Calculated properties

| Crystal | Symmetry | Case | Theory | Remark | VBM depth below vacuum [eV] | expt. |
|---|---|---|---|---|---|---|
| Mg5S4Se | No. 139 | (100) slab, film thickness 5.6 Å | DFT-r2SCAN | - | 4.19 | - |
| Ga3NPAs | Imm2 | (010) surface, 3.7 Å film | HSEsol | - | 5.18 | - |
| CdHg2SSe2 | Cmc21 | (100) surface, 19.2 Å film | BLYP | - | 5.26 | - |
| Ti2Te3 | No. 12 | (100) slab, film thickness 6.0 Å | DFT-r2SCAN | - | 4.55 | - |
| W3S4Te2 | Cm | sheet, 2 layers | rev-vdW-DF2 | doubtful | 3.52 | - |
| CoPS | No. 14 | (010) slab, film thickness 10.7 Å | DFT-r2SCAN | - | 5.16 | - |
| BaLaNO | Pca21 | (100) surface, 11.1 Å film | rVV10 | - | 2.20 | - |
| Mg2VI6 | No. 12 | freestanding sheet, 2 monolayers | r2SCAN+rVV10 | - | 5.40 | - |
| Zn2Cr3O8 | No. 12 | (100) slab, film thickness 9.5 Å | rMS-RPBEl | - | 5.52 | - |
| CaOCl | - | neutral O vacancy in a sheet, 24-atom host supercell | DFT-HSE06 | - | 8.54 | - |
| LaSbO4 | No. 15 | (001) slab, film thickness 4.1 Å | HLE16 | - | 7.07 | - |
| Cu2GeSe3 | Cmc21 | (100) surface, 5.8 Å film | DFT-PBEsol | - | 5.03 | - |
| Mg2CdZnS4 | No. 8 | (010) slab, film thickness 4.0 Å | DFT-HSE06 | - | 7.17 | - |
| GaAl3As2Sb2 | No. 156 | (11-20) slab, film thickness 10.4 Å | DFT-PBEsol | - | 5.00 | - |
| LaCuS2 | No. 62 | (100) slab, film thickness 21.5 Å | vdW-DF-C09 | - | 5.11 | - |
| KScSe2 | No. 164 | (10-10) slab, film thickness 13.6 Å | MS1 | - | 5.13 | - |
| ilmenite-type CaSnO3 | - | (10-11) slab, film thickness 18.2 Å | DFT-HSE06 | - | 6.03 | CaSnO3 (Pnma): ionisation energy 8.207 eV (film, 17 nm, in situ UPS) |
| InSbTe2 | No. 166 | (10-10) slab, film thickness 7.7 Å | DFT-PBEsol | - | 4.49 | - |
| In4P3As | No. 160 | (11-20) slab, film thickness 4.2 Å | DFT-HSE06 | - | 5.74 | - |
| CsTaSBr4 | No. 5 | (100) slab, film thickness 16.9 Å | DFT-HSE06 | - | 7.31 | - |
| SnI2 | C2/m | sheet, 1 layer | DFT (LDA) | - | 6.14 | SnI2 (C2/m): ionisation energy 5.64 eV (film, UPS) |
| Ca3Ga2O6 | I4/mmm | (101) surface, 3.7 Å film | r2SCAN+D3(BJ)-ATM | - | 5.84 | - |
| CeH2P2O6 | - | freestanding sheet | GAM | - | 6.67 | - |
| CrSeBr | No. 156 | freestanding sheet, 3 monolayers | rVV10 | doubtful | 4.96 | - |
| Ag3PSe4 | No. 31 | (100) slab, film thickness 3.9 Å | rVV10 | - | 5.41 | - |
| Sb2S2Te | No. 166 | freestanding sheet, 1 monolayer | r2SCAN+D4 | - | 6.04 | - |
| Sc2S3 | No. 164 | freestanding sheet, 2 monolayers | r2SCAN+D3(BJ) | - | 7.24 | - |
| CaRu2O6 | P-31m | (11-20) surface, 10.4 Å film | DFT (LDA) | - | 5.57 | - |
| CsGaH4 | No. 62 | (100) slab, film thickness 9.9 Å | HISS+SOC | - | 7.29 | - |
| MgCd2Zn2Se5 | No. 160 | (11-20) slab, film thickness 8.3 Å | BLYP | - | 5.62 | - |
| Sn3ZnO4 | No. 38 | freestanding sheet, 1 monolayer | r2SCAN+D3(BJ) | doubtful | 5.15 | - |
| InAl2B2As5 | No. 160 | (11-20) slab, film thickness 7.6 Å | DFT-r2SCAN | - | 5.32 | - |